DFT results

PET-MAD-S 1.6 (machine-learned potential) gives Ge2 Si3 Sn1 (Imm2, no. 44) (ε_[100] = -2.4%, uniaxial) a volume of 23.0 Å³/atom.

PBE gives cubic HgTe a volume of 36.7 Å³/atom. Experimentally, HgTe (F-43m) has a volume of 34.01 Å³/atom (diffraction).